Computed values

α-MoO3 / DSH / calculated direct band gap: 4.919 eV; vs experimental value: MoO3 (orthorhombic alpha-MoO3, Pnma): smallest direct gap = 3.2 eV (nanostructure, diffuse reflectance spectroscopy)
PtIrGeSi (Pm, monoclinic) / DFT (PBEsol) / cell volume per atom: 15.1 Å^3/atom
Cu2HgGeSeTe3 (Cm, monoclinic), in the unit cell of Cu2HgGeSTe3 / PBEsol+D3 / calculated energy gap: 0.00 eV
B4P3As (I-42m, tetragonal), uniaxial strain ∥ [001]: -1% / DFT (PBEsol) (remark: doubtful) / low-frequency dielectric constant: 9.7
BaEuAg2Cu2Ge4 (C222, orthorhombic), uniaxial ε_[001] = +2%, ε⊥ = 0 / DFT (PBEsol) / magnetic moment per atom: 0.68 μ_B/atom
Ca3Al3Sn2TaO14 (P321) / optB88-vdW (remark: doubtful: it includes the strain energy of another functional's geometry) / ΔEf: -2.87 eV atom⁻¹
TiVPt2Se8 (P2/m) / r2SCAN+rVV10 / DOS within ~0.4 eV of EF: 0.372 states/eV per atom / spin polarization near the Fermi level: 34.43 % / largest single-site spin moment (m_max): 1.542 Bohr magnetons
CrRu3 (Pmmn) / DFT (PBEsol) / DOS within ~0.2 eV of EF: 0.989 states/eV per atom / Voigt–Reuss–Hill shear modulus: 180.5 GPa / polycrystalline Young's modulus (Hill): 457.2 GPa / Poisson's ratio νH in the Hill approximation: 0.267 / longitudinal acoustic velocity (polycrystalline average): 7.035 km s⁻¹ / vt (polycrystal): 3.967 km s⁻¹
Ti2CdI4 (C2/m), +1.6% biaxial strain in the (001) plane / DFT (PBEsol) / strain-induced change in total energy: 1.337 meV per atom / average in-plane stress (tensile positive): 0.622 GPa
Ti6MoCu (Cmmm, orthorhombic) / EAM (force field) / cell volume per atom: 16.7 Å^3/atom
ordered Sn0.25Si0.25Ge0.5 (Pmm2, orthorhombic) / sX-LDA / calculated energy gap: 0.00 eV
CaMnTeSO8 (P3m1), on the lattice of CaMgTeSO8 / r2SCAN meta-GGA / largest single-site spin moment (m_max): 4.517 Bohr magnetons
La2Au6Al (P-3m1, trigonal), uniaxial ε_[0001] = +1.6%, ε⊥ = 0 / HSE06 hybrid DFT (remark: doubtful) / strain-induced change in total energy: 2.399 meV per atom
ordered Sr0.25Ca0.75Mg (P4/mmm, tetragonal) / PBEsol+U / DOS within ~0.2 eV of EF: 0.881 states/eV per atom
TiHfZrTaSe8 (Cm, monoclinic), under 4 GPa / BEEF-vdW / DOS within ~0.4 eV of EF: 0.360 states/eV per atom
PbRh2S6 (P-31m, trigonal) / HSE06 hybrid DFT / DOS within ~0.2 eV of EF: 0.365 states/eV per atom